Compound & Space group & System & Theory & Remark & Result & experiment \\
\hline
RuNiAl3 & I4mm & - & SevenNet-l3i5 (machine-learned potential) & - & Hill shear modulus 41.33 GPa; Young's modulus (Voigt–Reuss–Hill average) 113.1 GPa; elastic constant C$_{11}$ 179.7 GPa; elastic constant C$_{12}$ 133.5 GPa; elastic constant C$_{13}$ 117.3 GPa; elastic constant C$_{33}$ 193.3 GPa & - \\
trigonal CrFeTe$_{2}$(10$\bar{1}$0) & P$\bar{3}$m1 & 3.5 Å thick film & PBE & - & electronic density of states near the Fermi level (within about 0.2 eV) 0.569 states/eV per atom; DOS spin polarization near E$_{F}$ -34.30 %; maximum spin magnetic moment on a single atom 3.547 μB & - \\
FePS$_{3}$ & - & freestanding sheet & vdW-DF2 & doubtful & vacuum work function 5.59 eV & - \\
monoclinic Pb$_{6}$S$_{5}$Se & C2/m & - & PBE & - & lowest zone-centre optic mode frequency (negative when imaginary) 37.01 cm⁻¹ & - \\
tetragonal Al$_{2}$PSb & P$\bar{4}$m2 & Si atom occupying an Al lattice site (SiAl), 1/16 substitution & PBE & doubtful: the moment doesn't fit the electron count, so bands are partly filled on this k-mesh & total magnetization of the cell 0.703 μB; maximum spin magnetic moment on a single atom 0.072 μB & - \\
cubic IrSi & P2$_{1}$3 & - & LDA & doubtful: it includes the strain energy of another functional's geometry & ΔE$_{f}$ -0.65 eV/atom & IrSi (Pnma): formation enthalpy -128 kJ/mol (298 K) \\
Si2CGe & P3m1 & (11-20) surface, 8.6 Å film & PBE & doubtful: the gap is so narrow that the bands may be crossed or inverted & computed band-gap energy 0.09 eV & - \\
rhombohedral Al$_{4}$Zr$_{2}$C$_{5}$ & R$\bar{3}$m & neutral Zr-site vacancy (VZr), 33 atoms/cell & PBEsol & - & mean outward NN displacement Δr around the defect 0.116 Å; max. displacement of host atoms 0.138 Å & - \\
AlGaS2Te & Imm2 & Bi substituting for Te (next to 2 Ga), 1 in 6 & r²SCAN & - & ΔE$_{sub}$ 1.23 eV & - \\
hexagonal CuBi & P6$_{3}$/mmc & Sb atom occupying a Bi lattice site (SbBi), 1/16 substitution & PET-OMat-S (machine-learned potential) & - & ΔE$_{sub}$ -0.20 eV & - \\
zinc-blende BP(1 1 0) & - & 11.2 Å thick film & PBEsol & - & mean nearest-neighbour distance 1.930 Å; film thickness (nucleus to nucleus) 9.878 Å; shortest interatomic distance 1.891 Å & - \\
hexagonal ZrTiN$_{2}$ & P$\bar{6}$m2 & - & LDA & - & electronic density of states near the Fermi level (within about 0.2 eV) 0.290 states/eV per atom & - \\
SiP & - & freestanding sheet & PBEsol & - & EA 3.97 eV & - \\
Au2Cu & P-3m1 & (0001) surface, 13.2 Å film & PBEsol & - & E$_{surf}$ 0.84 J/m^2 & - \\
trigonal ZrSSe & P3m1 & freestanding sheet, 3L & SCAN & doubtful & EA 5.36 eV & - \\
LaGdH6 & R-3m & neutral Gd vacancy, 32-atom cell & PBEsol & - & total magnetization of the cell 20.59 μB; maximum spin magnetic moment on a single atom 6.931 μB & - \\
wurtzite MgTe & P63mc & P substituting for Te, 1 in 18 & PBEsol & - & ΔE$_{sub}$ 2.10 eV & - \\
TaMo3Se8 & Cm & sheet, 1 layer & LDA & - & vacuum work function 5.58 eV & - \\
cubic CuCr$_{2}$Se$_{4}$ & Fd$\bar{3}$m & neutral Cu-site vacancy (VCu), relative to the pure elements, supercell of 28 atoms & PET-OMat-S (machine-learned potential) & - & defect formation enthalpy ΔH$_{f}$ 0.81 eV & - \\
Sc2GaAlN4 & Cm & - & LDA & - & directional harmonic mean hole mass ⟨1/m$_{h}$*⟩⁻¹ 0.445 m_0 & - \\
CrMoN2 & P63/mmc & - & PET-OMat-S (machine-learned potential) & - & Hill shear modulus 189.6 GPa; Young's modulus (Voigt–Reuss–Hill average) 480.8 GPa; elastic constant C$_{11}$ 538.0 GPa; elastic constant C$_{12}$ 225.3 GPa; elastic constant C$_{13}$ 198.9 GPa; elastic constant C$_{33}$ 824.4 GPa & - \\
trigonal GeSi$_{11}$ & P3m1 & - & PBEsol & - & unit-cell parameter a 3.844 Å; lattice constant c 19.06 Å & - \\
monoclinic KY$_{2}$AgO$_{4}$(0 1 0) & C2/m & 8.6 Å thick film & PBE & - & EA 1.79 eV & - \\
α-HfNCl & - & freestanding sheet, 1-layer slab & HSE03 & - & computed lowest direct band-gap energy E$_{dir}$ 3.059 eV & bulk HfNCl (R-3m): smallest direct gap 4.0 eV (powder, optical spectroscopy) \\
cubic Li & Fm$\bar{3}$m & - & r²SCAN & - & mean atomic volume 21.0 Å³ per atom & volume 21.35 Å³/atom (diffraction) \\
Hf3TaC4 & P-43m & - & MS2 & doubtful: it includes the strain energy of another functional's geometry & ΔE$_{f}$ -0.26 eV/atom & - \\
TaNbW$_{2}$S$_{8}$ & - & freestanding sheet & rev-vdW-DF2 & - & vacuum work function 5.97 eV & - \\
RbK3Se2Br6Cl6 & R3m & - & PBE+D3(BJ) & doubtful & effective mass of electrons 0.44 m_0 & - \\
trigonal Cd$_{3}$SeTe$_{2}$(11$\bar{2}$0) & P3m1 & 9.2 Å thick film & revPBE+D3 & - & IP 5.35 eV & - \\
trigonal CdMgTe$_{2}$ & P3m1 & - & PBE & - & mean atomic volume 35.5 Å³ per atom & - \\
triclinic Hf$_{2}$TiGeO$_{8}$ & P1 & - & PBE & - & mass density 7.699 g cm⁻³; mean nearest-neighbour distance 1.906 Å; unit-cell parameter a 4.935 Å; cell parameter along the b axis 4.982 Å; lattice constant c 5.351 Å; mean nearest-neighbour (NN) distance of titanium for a coordination number of 5 1.942 Å & - \\
wurtzite GaSb(10$\bar{1}$0) & P6$_{3}$mc & 11.2 Å thick film & PBE+D3(BJ) & doubtful: it includes the strain energy of another functional's geometry & E$_{surf}$ 0.61 J/m^2 & - \\